First-principles data

Task: estimate the vdW-DF3-opt1 result for orthorhombic Hf2TaNbC4 [No. 25].
Answer: volume 11.6 Å³ per atom

Q: What does HISS give for ZnGa2Se4 [P-42m] (remark: without LO-TO splitting)?
A: The top optical phonon is 284 cm⁻¹.
Experimentally, ZnGa2Se4 (alloy, I-42m) has a highest zone-centre phonon of 260.4 cm⁻¹ (room-temperature Raman).

Q: What does PET-OMAD-S (machine-learned potential) give for tetragonal SrScIn [No. 129]?
A: The volume is 31.0 Å³ per atom.

Task: estimate the HSE result for tetragonal WRh [No. 129] (on the lattice of WAg).
Answer: theoretical band gap 0.00 eV
In experiments on unstrained WRh (phase not stated), the band gap is 0 eV (a metal, no gap).